Simulation summary

NdB6 (neodymium hexaboride) [#221] was studied in HSEsol (remark: 4f levels left out), where its calculated band gap equals 0.00 eV.
chalcopyrite copper gallium diselenide was studied in vdW-DF3-opt2, where its longitudinal wave velocity vl equals 4.32 km s⁻¹, its transverse speed of sound equals 2.26 km s⁻¹ and its ΘD equals 266 K. When CuGaSe2 (I-42d) is measured, the Debye temperature is 275 K (chalcopyrite).
Within hybrid DFT (HSE06), gamma-indium monoselenide is found to have a calculated band gap of 1.53 eV. In experiments on it, the band gap is 1.26 eV (γ, single crystal, 300 K, direct).
Within vdW-DF2, α-titanium [#194] is found to have an orientation-averaged shear modulus G of 43.0 GPa, a Young's modulus (isotropic average) of 114 GPa, an orientation-averaged Poisson's ratio of 0.321, a stiffness matrix element C11 of 166 GPa, a stiffness matrix element C12 of 76.2 GPa and a stiffness matrix element C13 of 74.1 GPa. Experimentally, it has a shear modulus of 44.8 GPa (polycrystal, 298 K), a Young's modulus of 120 GPa (hcp), a Poisson's ratio of 0.34 (hcp), a C11 of 162.4 GPa (α, hexagonal close-packed, single crystal, 298 K, adiabatic), a C12 of 92 GPa (hcp, single crystal, 298 K) and a C13 of 69 GPa (hcp).
antiferroelectric potassium cyanide was studied in DFT (PBEsol) (remark: in the model cell's axes, which needn't be the real crystal's), where its stiffness matrix element C11 equals 27.4 GPa, its stiffness matrix element C12 equals 4.0 GPa, its stiffness matrix element C13 equals 19.1 GPa, its stiffness matrix element C33 equals 39.9 GPa, its stiffness matrix element C44 equals 1.9 GPa and its stiffness matrix element C66 equals 4.4 GPa.
Within r2SCAN0, cubic cadmium fluoride is found to have a heat of formation of -2.58 eV/atom. As measured, it has a formation enthalpy of -700 kJ/mol (298 K, thermochemical tables).
2H-aluminum nitride was studied in r2SCAN0, where its atomic volume equals 10.2 Å³ per atom. Experiment gives it a volume of 10.43 Å³/atom (diffraction).
Within PBE0, Co2B (dicobalt boride) [#140] is found to have a heat of formation of -0.02 eV/atom.
Within optB88-vdW, NaYbP2S6 [P-1] is found to have a heat of formation of -0.87 eV/atom.
Within MS2, Sr3Cu2Sc2O5S2 [#139] is found to have a cell length a of 4.060 Å and a lattice constant c of 25.884 Å. When Sr3Cu2Sc2O5S2 (I4/mmm) is measured, a = 4.076, c = 25.985 Å (diffraction).
Within revPBE, LaRu4Sb12 [Im-3] is found to have an orientation-averaged shear modulus G of 48.0 GPa, a Young's modulus (isotropic average) of 122 GPa, an orientation-averaged Poisson's ratio of 0.274, a stiffness matrix element C11 of 180 GPa, a stiffness matrix element C12 of 45.1 GPa and a stiffness matrix element C13 of 45.1 GPa. When it is measured, the C11 is 167.6 GPa (single crystal, 77 K, ultrasound).
Within revPBE, RhSb3 [Im-3] is found to have a bulk modulus B0 of 84 GPa. When RhSb3 (Im-3) is measured, the bulk modulus is 95 GPa (skutterudite).
Ag5IO6 (silver orthoperiodate) [#167] was studied in hybrid DFT (HSE06), where its cell length a equals 5.967 Å and its lattice constant c equals 32.441 Å. In the lab, it shows a = 5.937, c = 32.147 Å (diffraction).
Within r2SCANh, rutile germanium dioxide is found to have a cell length a of 4.393 Å and a lattice constant c of 2.859 Å. Experimentally, it has a = 4.396 Å (298 K, X-ray powder diffraction).
YbAs [Fm-3m] was studied in AM05, where its bulk modulus B0 equals 63 GPa. In experiments on it, the bulk modulus is 85 GPa (295 K, synchrotron powder X-ray diffraction under pressure).
Within hybrid DFT (HSE06), B2 RhGa is found to have a cell length a of 2.999 Å. Experimentally, RhGa (Pm-3m) has a = 3.01 Å (CsCl type).
Within revPBE, Li2MoO3(TeO3) [P21/c] is found to have an atomic volume of 13.4 Å³ per atom. As measured, it has a volume of 12.17 Å³/atom (293 K, diffraction).
defect chalcopyrite mercury thiogallate [#82] (based on the r2SCAN crystal structure) was studied in CAM-B3LYP, where its calculated band gap equals 5.27 eV. Measurements on it find a band gap of 2.84 eV (defect chalcopyrite, 298 K).
Pb7O4(BO3)Br3 [#15] (based on the r2SCAN crystal structure) was studied in hybrid DFT (HSE06), where its calculated band gap equals 2.82 eV.
grossite calcium dialuminate was studied in vdW-DF-cx, where its heat of formation equals -3.14 eV/atom. Experimentally, CaAl4O7 (C2/c) has a formation enthalpy of -4025.8 kJ/mol (298 K).
alpha-bismuth selenide was studied in revTPSS, where its heat of formation equals -0.42 eV/atom. As measured, it has a formation enthalpy of -33.5 kcal/mol (298 K, high-temperature calorimetry).
Within BEEF-vdW, Cs2AgF4 [#64] is found to have an atomic volume of 23.8 Å³ per atom. As measured, Cs2AgF4 (I4/mmm) has a volume of 21.27 Å³/atom (diffraction).
fcc palladium was studied in SCAN, where its cell length a equals 3.899 Å. Experiment gives it a = 3.891 Å (fcc, powder, 298 K, X-ray diffraction).
C14 Laves phase NbFe2 was studied in revPBE, where its atomic volume equals 13.4 Å³ per atom.